Simulation summary

When Ga11Ti2V11O48 (space group P1) is calculated with r2SCAN, the heat of formation is -2.4 eV per atom.

When intermetallic CaLa5 (space group C2/m, No. 12) is calculated with r2SCAN, the heat of formation is 0.0 eV per atom.

We ran r2SCAN on Ag2Ga2TeS3 (space group C2) and found that its heat of formation is -0.5 eV per atom.

When Er2SiO4Se (space group Pbcm, No. 57) is calculated with r2SCAN, the heat of formation is -3.3 eV per atom.

When manganese titanium oxide (Mn2TiO6) (space group P-31m, No. 162) is calculated with r2SCAN, the heat of formation is -2.3 eV per atom.

We ran r²SCAN+U on CoCuO2 delafossite and found that its heat of formation is -1.1 eV per atom.

When CdAsP (space group I212121, No. 24) is calculated with HSE06, the heat of formation is -0.1 eV per atom.

When silver indium selenide (AgIn4Se5) (space group I4/m, No. 87) is calculated with r2SCAN, the heat of formation is -0.5 eV per atom.

When yttrium gallium hydride (YGaH2) (space group Cmcm, No. 63) is calculated with r²SCAN+rVV10, the heat of formation is -0.6 eV per atom.

We ran PBEsol on neodymium aluminum oxide (Nd2AlO3) (space group Immm, No. 71) and found that its heat of formation is -2.6 eV per atom.

When gallium rhenium selenide (GaRe2Se5) (space group P-1, No. 2) is calculated with r²SCAN+rVV10, the heat of formation is -0.5 eV per atom.

We ran r2SCAN on AgCdIn2 (space group P4/mmm) and found that its heat of formation is 0.0 eV per atom.

Measurements on YOF (R-3m) find a formation enthalpy of -1235 kJ/mol (powder, 298 K, oxide melt drop solution calorimetry). When YOF (space group P4/n) is calculated with r2SCAN, the heat of formation is -4.2 eV per atom.

When Ti4N4IBr3 (space group P4mm, No. 99) is calculated with r2SCAN, the heat of formation is -1.5 eV per atom.

When Sr10As6O26 (space group P-3, No. 147) is calculated with r2SCAN, the heat of formation is -2.5 eV per atom.

When Zn4GeO6 (space group P3, No. 143) is calculated with HSE06, the heat of formation is -1.6 eV per atom.

When tin arsenide (Sn2As3) (space group R-3m, No. 166) is calculated with optB86b-vdW, the heat of formation is 0.0 eV per atom.

When TaS2 (P63/mmc) is measured, the formation enthalpy is -354 kJ/mol, or -1.223 eV/atom (powder, Kubaschewski's thermochemical tables). When tantalum disulphide (space group R3m, No. 160) is calculated with rev-vdW-DF2, the heat of formation is -1.1 eV per atom.

When bismuth indium sulfide (BiInS3) (space group P21/m, No. 11) is calculated with r²SCAN+rVV10, the heat of formation is -0.6 eV per atom.

When WTiGe2Si2 (space group F222, No. 22) is calculated with r2SCAN, the heat of formation is -0.2 eV per atom.

We ran r2SCAN on intermetallic ZrMnFe4 (space group F-43m, No. 216) and found that its heat of formation is -0.1 eV per atom.

We ran r²SCAN+U on magnesium nickel oxide (Mg2Ni3O8) (space group P63mc, No. 186) and found that its heat of formation is -1.4 eV per atom.

We ran r²SCAN+rVV10 on aluminium monotelluride (space group P63/mmc, No. 194) and found that its heat of formation is -0.4 eV per atom.

When sodium indium bismuth antimonide (NaInBiSb3) (space group Pnma, No. 62) is calculated with r2SCAN, the heat of formation is -0.2 eV per atom.

We ran r²SCAN+D4 on platinum hafnium sulfide (Pt4HfS6) (space group C2/m, No. 12) and found that its heat of formation is -0.7 eV per atom.

When Hg3S2O6 (space group P-1, No. 2) is calculated with rev-vdW-DF2, the heat of formation is -0.9 eV per atom.

Experimentally, SrCN2 (phase not stated) has a formation enthalpy of -72.5 kcal/mol, or -0.786 eV/atom (298 K). We ran r²SCAN+rVV10 on strontium carbodiimide (space group Pnma, No. 62) and found that its heat of formation is -1.0 eV per atom.

When BaCuSi2O6 (space group I4/mmm) is calculated with r²SCAN+U, the heat of formation is -2.8 eV per atom.

We ran r²SCAN+rVV10 on RbK2InBi2 (space group Ibam) and found that its heat of formation is -0.5 eV per atom.

We ran HSE06 on MgGeN2 (space group I-42d) and found that its heat of formation is -0.6 eV per atom.

When Co7Ge (space group Fm-3m) is calculated with r2SCAN, the heat of formation is 0.0 eV per atom.

Experiment gives Pb3(AsO4)2 (P21/c) a formation enthalpy of -1780.2 kJ/mol (298 K). We ran r2SCAN on lead orthoarsenate (space group P21/c, No. 14) and found that its heat of formation is -1.5 eV per atom.